With GGA-PBEsol, we obtain for PrBi2O4I in P4/mmm, no. 123 an a-axis lattice constant of 3.960 Å, a lattice parameter c of 9.444 Å, a crystal density of 8.406 g/cm^3 and an average nearest-neighbor distance of 2.444 Å. Experiment gives it a = 3.969, c = 9.619 Å (diffraction).
Calculations on K6Mn7O14 in R-3, no. 148 with PBE+U yield an a-axis lattice constant of 8.288 Å and a lattice parameter c of 18.26 Å.